First-principles data

At the r2SCAN+rVV10 level, AlTiSe3 (C2/m) (remark: the magnetic order is undecided) shows a magnetic moment of 0.20 μB/atom.
According to r2SCAN, Zr3BN5 (C2/m) has a magnetic moment of 0.00 μB/atom.
According to r2SCAN, tetragonal PdMn3 (P4/mmm) (remark: the magnetic order is undecided) has a magnetic moment of 0.38 μB/atom.
At the r2SCAN level, tetragonal BeP2 (I4_1/amd) shows a computed band gap of 0.00 eV.
According to r2SCAN, hexagonal Mn3VTiZr (P6_3mc) has a shear modulus of 66 GPa and a Young's modulus of 149 GPa.
According to r2SCAN, cubic K2GeH6 (Fm-3m) has a bulk modulus of 19 GPa.
According to r2SCAN+U, rock-salt CoO has an energy above competing phases of -68 meV/atom.
At the r2SCAN, harmonic level, beta-Ge3N4 (P6_3/m) shows a lowest optical phonon at Γ (negative if imaginary) by r2SCAN of 113 cm⁻¹, a highest phonon at Γ without the LO shift by r2SCAN of 916 cm⁻¹, a lowest phonon among the waves that double the cell (negative if imaginary) by r2SCAN of 56 cm⁻¹, a most imaginary phonon (negative, or 0 if there is none) by r2SCAN of 0 cm⁻¹, a top of the phonon spectrum by r2SCAN of 930 cm⁻¹ and a mean phonon frequency by r2SCAN of 476 cm⁻¹. Experimentally, Ge3N4 (Fd-3m) has a highest zone-centre phonon of 856 cm⁻¹ (powder, Raman spectroscopy).
At the r2SCAN+rVV10 level, hexagonal Hf3LaAs4 (P6_3/mmc) shows a volume of 21.7 Å³/atom.
At the r2SCAN+U level, Na2CuO2 (Immm) shows a formation energy of -1.27 eV/atom.
At the r2SCAN level, monoclinic NaCuSO4F (C2/c) shows a volume of 11.6 Å³/atom.
At the r2SCAN+U level, orthorhombic Mn2BeF6 (Pnma) shows a computed band gap of 4.65 eV.
At the r2SCAN level, Ta6ReAu (Pm-3) shows a magnetic moment of 0.00 μB/atom.
According to r2SCAN, monoclinic Al2SiO5 (C2/m) has a magnetic moment of 0.00 μB/atom.
According to r2SCAN+rVV10, orthorhombic SnAlCuF7 (P2_12_12_1) has a volume of 13.3 Å³/atom.
According to r2SCAN, MgNi4Al6SiO16 (I-42d) has a formation energy of -2.65 eV/atom.
At the PBEsol level, the (111) surface of Nb10V14GaSn7H2 (Cmmm) shows a surface energy of 2.07 J/m2.
According to r2SCAN, cubic Ni20Co3B6 (Fm-3m) has a shear modulus of 98 GPa and a Young's modulus of 259 GPa.
According to r2SCAN+U, Co2Ti3V(PO4)6 (R3) has a computed least direct gap of 0.79 eV.
At the r2SCAN+rVV10 level, triclinic Mo6TiSe8 (P-1) shows a computed band gap of 0.00 eV.
According to r2SCAN, monoclinic Si3B10C (Cm) has a computed band gap of 1.77 eV.
According to r2SCAN+U, triclinic Ti2MnGeO6 (P-1) has a largest atomic moment of 4.16 μB, a magnetisation of 0.00 T and a lead of parallel spins over the best other order of -4 meV per magnetic atom.
According to r2SCAN, orthorhombic BaTe2O7 (Cmcm) has an electronic permittivity by r2SCAN of 3.99.
According to HSE06, tetragonal AgYOTe (P4/nmm) has a computed band gap of 2.10 eV.